Task: estimate the DD-RSH-CAM result for ordered Zn$_{0.5}$Cd$_{0.5}$Br$_{2}$ in P222$_{1}$.
Answer: calculated smallest valence-to-conduction band gap at the same k-point 5.601 eV

Task: estimate the HSE06 result for Si$_{4}$C$_{3}$Ge in I$\bar{4}$2m (ε_[110] = -0.5%, uniaxial).
Answer: calculated smallest valence-to-conduction band gap at the same k-point 0.785 eV, strain energy 0.353 meV/atom and σ$_{uniaxial}$ (tensile > 0) -1.772 GPa

Q: What does PBEsol give for ordered Zn$_{0.5}$Cd$_{0.5}$At$_{2}$ in P222$_{1}$ (+1.8% shear deformation between [010] and [001])?
A: The calculated smallest valence-to-conduction band gap at the same k-point is 1.488 eV.

Task: estimate the HSE06 result for CdAg$_{2}$GeCl$_{6}$ in R3 (lattice parameters set to Ag$_{2}$PbGeCl$_{6}$ values).
Answer: calculated smallest valence-to-conduction band gap at the same k-point 3.868 eV

Task: estimate the BEEF-vdW result for PdKCsCl$_{4}$ in Pmmm ((001) biaxial strain, ε$_{∥}$ = +3%, ε$_{⊥}$ = 0).
Answer: calculated smallest valence-to-conduction band gap at the same k-point 1.480 eV

Experimentally, ZnS (F-43m) has a band gap of 3.7 eV (295 K, optical transmission).
Task: estimate the HSE06 result for 15R-ZnS (remark: doubtful: a label or description may not fit the structure that was computed).
Answer: calculated smallest valence-to-conduction band gap at the same k-point 3.429 eV

Q: What does HSE06 give for Na2ScO6Br in R-3 (on the lattice of Na2ScO6I)?
A: The calculated smallest valence-to-conduction band gap at the same k-point is 2.570 eV.

Q: What does mBJ give for CaMoSe₄ in I4₁/a, No. 88?
A: The calculated smallest valence-to-conduction band gap at the same k-point is 0.415 eV.

Task: estimate the r2SCANh result for AgHg2BS4 in I-4 (on the lattice of AgHg2BSe4).
Answer: calculated smallest valence-to-conduction band gap at the same k-point 0.760 eV

Task: estimate the B1WC result for Ta$_{2}$NaKO$_{6}$ in Fm$\bar{3}$m (-3% (001) biaxial strain).
Answer: calculated smallest valence-to-conduction band gap at the same k-point 3.570 eV

Q: What does HSE06 give for ordered Mg$_{0.75}$Zn$_{0.25}$O in Pmm2?
A: The calculated smallest valence-to-conduction band gap at the same k-point is 4.553 eV.

Task: estimate the HISS result for AgLi$_{3}$Cl$_{4}$ in I$\bar{4}$2m.
Answer: calculated smallest valence-to-conduction band gap at the same k-point 5.880 eV

Q: What does HISS give for HfSn$_{3}$O$_{8}$ in Immm (lattice parameters set to Sn$_{3}$GeO$_{8}$ values)?
A: The calculated smallest valence-to-conduction band gap at the same k-point is 5.515 eV.

Q: What does HISS give for BiMg$_{2}$SbO$_{6}$ in R$\bar{3}$?
A: The calculated smallest valence-to-conduction band gap at the same k-point is 5.152 eV, the hole effective mass (harmonic mean over directions) is 1.915 m_0, the Hill-averaged shear modulus G$_{H}$ is 90.37 GPa, the E$_{VRH}$ is 229.8 GPa, the c$_{11}$ is 299.0 GPa and the c$_{12}$ is 112.0 GPa.

Q: What does WC give for CsSbO$_{2}$ in C2/c?
A: The calculated smallest valence-to-conduction band gap at the same k-point is 2.391 eV.

In experiments on GaS (phase not stated), the smallest direct gap is 3.05 eV (single crystal, 77 K).
Task: estimate the TASK result for GaS in R3m.
Answer: calculated smallest valence-to-conduction band gap at the same k-point 3.124 eV

Q: What does r2SCAN give for InGa2As3 in Cmc21?
A: The calculated smallest valence-to-conduction band gap at the same k-point is 0.511 eV.

In the lab, unstrained Ta2O5 (Amm2) shows a band gap of 4.0 eV (powder, diffuse reflectance).
Q: What does DD-RSH-CAM+SOC give for Ta$_{2}$O$_{5}$ in Cmmm (+2.4% (100) biaxial strain)?
A: The calculated smallest valence-to-conduction band gap at the same k-point is 5.131 eV.

Q: What does HSE06 give for GaCd$_{2}$CuSe$_{4}$ in I$\bar{4}$2m (lattice parameters set to CuHg$_{2}$GaSe$_{4}$ values)?
A: The calculated smallest valence-to-conduction band gap at the same k-point is 1.312 eV.

In the lab, unstrained Sb2O3 (orthorhombic, Pccn) shows an optical gap of 3.3 eV.
Q: What does HSE06+D3(BJ) give for Sb$_{2}$O$_{3}$ in P2$_{1}$/c (-3.6% (010) biaxial strain) (remark: doubtful: it relaxed to a cell whose proportions differ from the given one's by over 8%)?
A: The calculated smallest valence-to-conduction band gap at the same k-point is 3.459 eV, the strain energy is 13.84 meV/atom and the avg. in-plane stress (+ = tension) is -3.736 GPa.

Task: estimate the PBEsol result for RbKCs$_{2}$Se$_{2}$ in P$\bar{4}$m2 (lattice parameters set to Cs$_{2}$KRbTe$_{2}$ values).
Answer: calculated smallest valence-to-conduction band gap at the same k-point 1.538 eV

Q: What does GW (G0W0 from PBE) give for NaCl-type BaTe (-1.5% (110) biaxial strain)?
A: The calculated smallest valence-to-conduction band gap at the same k-point is 2.811 eV.

Task: estimate the PBEsol result for MgCdSSe in Cm.
Answer: calculated smallest valence-to-conduction band gap at the same k-point 1.616 eV

Q: What does HSE06 give for LiTlO2 in P3m1?
A: The calculated smallest valence-to-conduction band gap at the same k-point is 2.259 eV.